Calculated properties

revPBE run on ZnTe [F-43m] finished: elastic stiffness coefficient c33 = 58.5 GPa, elastic stiffness coefficient c44 = 28.3 GPa, elastic stiffness coefficient c66 = 28.3 GPa [measured: C44 31.2 GPa (cubic)]
r2SCANh run on rock-salt CaTe [Fm-3m] finished: elastic stiffness coefficient c33 = 90.8 GPa, elastic stiffness coefficient c44 = 21.1 GPa, elastic stiffness coefficient c66 = 21.1 GPa
B3LYP run on hcp Gd finished: elastic stiffness coefficient c33 = 71.6 GPa, elastic stiffness coefficient c44 = 24.7 GPa, elastic stiffness coefficient c66 = 25.0 GPa [measured: C33 71.2 GPa (single crystal), C44 20.77 GPa (single crystal, 300 K)]
PBE+D3 run on half-Heusler NbFeSb finished: elastic stiffness coefficient c33 = 339 GPa, elastic stiffness coefficient c44 = 72.2 GPa, elastic stiffness coefficient c66 = 72.2 GPa
optB86b-vdW run on MgAgAs-type ErPdSb finished: elastic stiffness coefficient c33 = 154 GPa, elastic stiffness coefficient c44 = 50.7 GPa, elastic stiffness coefficient c66 = 50.7 GPa
BLYP run on Ti5Si3 [P63/mcm] finished: elastic stiffness coefficient c33 = 233 GPa, elastic stiffness coefficient c44 = 77.4 GPa, elastic stiffness coefficient c66 = 72.7 GPa [measured: C33 268 GPa (hexagonal Ti5Si3, 298 K), C44 93 GPa (hexagonal Ti5Si3, 298 K), C66 89.3 GPa (single crystal, rectangular parallelepiped resonance)]
optB86b-vdW run on CoP [Pnma] finished: elastic stiffness coefficient c33 = 329 GPa, elastic stiffness coefficient c44 = 117 GPa, elastic stiffness coefficient c66 = 121 GPa
revPBE run on Bi2ZnB2O7 [Pba2, No. 32] finished: elastic stiffness coefficient c33 = 148 GPa, elastic stiffness coefficient c44 = 44.5 GPa, elastic stiffness coefficient c66 = 42.3 GPa
vdW-DF-cx run on NaLiHSiB3O8 [P21/c] finished: elastic stiffness coefficient c33 = 123 GPa, elastic stiffness coefficient c44 = 33.3 GPa, elastic stiffness coefficient c66 = 29.4 GPa
revPBE+D3 run on ZrSi2 (zirconium silicide) [Cmcm, No. 63] finished: elastic stiffness coefficient c33 = 314 GPa, elastic stiffness coefficient c44 = 128 GPa, elastic stiffness coefficient c66 = 130 GPa
optB86b-vdW run on ZrSiO4 [I41/amd] finished: elastic stiffness coefficient c33 = 454 GPa, elastic stiffness coefficient c44 = 104 GPa, elastic stiffness coefficient c66 = 45.9 GPa [measured: C33 500.4 GPa (zircon, 293 K, resonant ultrasound spectroscopy), C44 113.5 GPa (zircon, 293 K, resonant ultrasound spectroscopy), C66 48.5 GPa (zircon)]
rVV10 run on cubic BaF2 [Fm-3m, No. 225] finished: elastic stiffness coefficient c33 = 93.1 GPa, elastic stiffness coefficient c44 = 25.1 GPa, elastic stiffness coefficient c66 = 25.1 GPa [measured: C44 25.68 GPa (single crystal, 298 K)]
r2SCAN+D3 run on Li2B4O7 [I41cd] finished: elastic stiffness coefficient c33 = 49.3 GPa, elastic stiffness coefficient c44 = 58.3 GPa, elastic stiffness coefficient c66 = 57.6 GPa [measured: C33 55.4 GPa (tetragonal), C44 57.4 GPa, C66 46.4 GPa (tetragonal)]
vdW-DF3-opt2 run on scheelite ZrGeO4 finished: elastic stiffness coefficient c33 = 312 GPa, elastic stiffness coefficient c44 = 75.3 GPa, elastic stiffness coefficient c66 = 96.1 GPa
rVV10 run on Zr2InC MAX phase [P6_3/mmc, No. 194] finished: elastic stiffness coefficient c33 = 214 GPa, elastic stiffness coefficient c44 = 71.5 GPa, elastic stiffness coefficient c66 = 90.8 GPa
HSE06+D3 run on NaCl-type SrO finished: elastic stiffness coefficient c33 = 205 GPa, elastic stiffness coefficient c44 = 56.7 GPa, elastic stiffness coefficient c66 = 56.7 GPa [measured: C44 56 GPa]
vdW-DF-cx run on rutile GeO2 [P42/mnm] finished: elastic stiffness coefficient c33 = 530 GPa, elastic stiffness coefficient c44 = 142 GPa, elastic stiffness coefficient c66 = 244 GPa [measured: C33 599.4 GPa (rutile structure, 298 K), C44 161.5 GPa (single crystal, ultrasonics), C66 258.4 GPa (single crystal, ultrasonics)]
optB86b-vdW run on alpha-NiS finished: elastic stiffness coefficient c33 = 220 GPa, elastic stiffness coefficient c44 = 9.3 GPa, elastic stiffness coefficient c66 = 19.3 GPa
RPBE run on orthorhombic CaZrO3 [Pnma] finished: elastic stiffness coefficient c33 = 240 GPa, elastic stiffness coefficient c44 = 77.7 GPa, elastic stiffness coefficient c66 = 84.4 GPa
BEEF-vdW run on LiSrAlF6 [P-31c] finished: elastic stiffness coefficient c33 = 94.8 GPa, elastic stiffness coefficient c44 = 38.8 GPa, elastic stiffness coefficient c66 = 30.8 GPa
r2SCAN0 run on chalcopyrite ZnSiP2 [I-42d] finished: elastic stiffness coefficient c33 = 153 GPa, elastic stiffness coefficient c44 = 79.6 GPa, elastic stiffness coefficient c66 = 76.6 GPa
HSE06 hybrid DFT run on monoclinic Ga2O3 finished: elastic stiffness coefficient c33 = 358 GPa, elastic stiffness coefficient c44 = 51.5 GPa, elastic stiffness coefficient c66 = 99.5 GPa
vdW-DF2 run on C54 TiSi2 finished: elastic stiffness coefficient c33 = 322 GPa, elastic stiffness coefficient c44 = 65.7 GPa, elastic stiffness coefficient c66 = 90.8 GPa
optB86b-vdW run on zircon GdVO4 finished: elastic stiffness coefficient c33 = 296 GPa, elastic stiffness coefficient c44 = 42.7 GPa, elastic stiffness coefficient c66 = 13.3 GPa